Computed values

Compound & Symmetry & Case & Method & Remark & Result & expt. \\
\hline
TaWAl & P-6m2 & - & PBEsol & - & lowest optical phonon at the zone centre (negative if imaginary) -176.7 cm⁻¹ & - \\
ordered Sr0.5Ca0.5O & R-3m & external pressure of 4 GPa & rigid-ion Morse (force field) & - & volume 14.6 Å³ per atom & - \\
NaInO & P4/mmm & - & PBE & doubtful: it includes the strain energy of another functional's geometry & energy of formation -0.88 eV per atom & - \\
In4P2AsSb & R3m & -0.8% biaxial strain in the (0001) plane & PBE & - & energy relative to the unstrained cell 1.252 meV/atom; mean in-plane stress, positive in tension -0.849 GPa & - \\
Sr2AlNbO6 & P4/mmm & - & HSE06 & - & theoretical band gap 1.76 eV & - \\
SnGeSb4Te8 & - & sheet, +2% uniaxial strain along a shortest lattice vector & PBE & - & ionization potential 4.84 eV & - \\
distrontium nitride (Sr2N) & R-3m & uniaxial strain ∥ [0001]: +2.4% & PBEsol & without LO-TO splitting & top optical phonon 357 cm⁻¹ & - \\
VPt3 & Pm-3m & -1.5% biaxial strain in the (111) plane & PBE & - & net moment 0.31 μB per atom & unstrained VPt3 (Pm-3m): saturation moment per atom = 0.025 μB (4.2 K, high-field magnetization to 150 kOe) \\
ReMoS2Te2 & Pm & external pressure of 4 GPa & LDA & - & theoretical band gap 0.00 eV & - \\
2H-tungsten(IV) telluride & - & -0.75% isotropic strain within the (0001) plane & rev-vdW-DF2 & - & theoretical smallest direct gap 1.087 eV & - \\
ordered Sn0.125Si0.375Ge0.5 & I-42m & - & SevenNet-0 (machine-learned potential) & - & volume 23.4 Å³ per atom & - \\
VNb3O8 & Cmmm & uniaxial strain ∥ [010]: -2% & HSE06 & not the ground state & theoretical band gap 0.00 eV & - \\
AlSb & F-43m & -0.8% uniaxial strain along [110] & PET-MAD-S 1.6 (machine-learned potential) & - & lowest optical phonon at the zone centre (negative if imaginary) 305.6 cm⁻¹ & - \\
Zn2CdO3 & Cm & shear strain of +2.25% between the [100] and [010] directions & PET-OMAD-S (machine-learned potential) & - & energy relative to the unstrained cell 0.529 meV/atom; shear stress 0.578 GPa & - \\
Sn2InCu3Ag2 & Pm & -1% isotropic strain within the (100) plane & PET-OMAD-S (machine-learned potential) & - & volume 17.4 Å³ per atom & - \\
β-mercury(II) sulfide & F-43m & - & PBE & - & bulk modulus 50 GPa & HgS (phase not stated): bulk modulus = 68.6 GPa \\
ScInCu2O4 & P-31m & - & PBE & - & lattice constant a 5.731 Å; lattice constant c 11.58 Å; density 5.305 g/cm³; mean distance to the nearest neighbour 1.930 Å; shortest distance from O to its first shell of neighbours 1.844 Å; longest distance from O to its first shell of neighbours 1.850 Å & - \\
Ge2Sc2Te5 & P-3m1 & - & PET-OMat-S (machine-learned potential) & - & lowest optical phonon at the zone centre (negative if imaginary) -66.83 cm⁻¹ & - \\
NbTi2N3 & I4/mmm & +0.75% isotropic strain within the (001) plane & r2SCAN & - & volume 10.1 Å³ per atom & - \\
AlBaGe & P-6m2 & - & vdW-DF2 & - & energy of formation -0.61 eV per atom & - \\
AlGa2PAs2 & Imm2 & -1% isotropic strain within the (001) plane & PBE & without LO-TO splitting & top optical phonon 409 cm⁻¹ & - \\
ordered SnGe0.5Si1.5N4 & Pm & - & HSE06 & - & theoretical smallest direct gap 3.371 eV & - \\
Mn6InGaC2 & Fm-3m & spins ferromagnetic & PBEsol & - & lattice constant a 7.625 Å; density 8.064 g/cm³; mean distance to the nearest neighbour 2.064 Å & - \\
ordered Zn0.5Hg0.5Br2 & - & 2D sheet & PET-MAD-S 1.6 (machine-learned potential) & - & lowest optical phonon at the zone centre (negative if imaginary) 36.61 cm⁻¹ & - \\
hexagonal close-packed palladium & - & - & PBE & - & density of states within about 0.2 eV of the Fermi level 2.467 states/eV per atom; mean Fermi velocity 2.335 10⁵ m/s & - \\
PtTiSi & Pnma & (001) biaxial strain, ε∥ = -4.5%, ε⊥ = 0 & PET-MAD-S 1.6 (machine-learned potential) & - & lowest optical phonon at the zone centre (negative if imaginary) 90.05 cm⁻¹ & - \\
argutite (germanium(IV) oxide) & - & external pressure of 3 GPa & GW (G₀W₀@PBE) & - & theoretical band gap 3.84 eV & GeO2 (rutile, P42/mnm) at ambient pressure: band gap = 4.6 eV \\
InAl3O6 & Cm & +2.4% biaxial strain in the (010) plane & r2SCAN & - & longest distance from O to its first shell of neighbours 2.194 Å; strain normal to the (010) plane -1.217 % & - \\
cubic gallium(III) antimonide & - & - & r2SCAN+rVV10 & - & energy of formation -0.20 eV per atom & formation enthalpy = -9.9 kcal/mol, or -0.215 eV/atom (298 K) \\
AlFeBi2O6 & R3 & uniaxial strain ∥ [0001]: +1% & PBE & - & largest spin moment on one atom 3.717 μB; energy relative to the unstrained cell 0.391 meV/atom; uniaxial stress, positive in tension 1.399 GPa & - \\
ordered Sb2Se1.5Te1.5 & - & 2D sheet & PBE+D3(BJ) & - & hole mass (harmonic mean over directions) 0.420 m_e & - \\
ZnBe2F6 & C222 & +0.8% isotropic strain within the (001) plane & r2SCAN & - & volume 14.9 Å³ per atom & - \\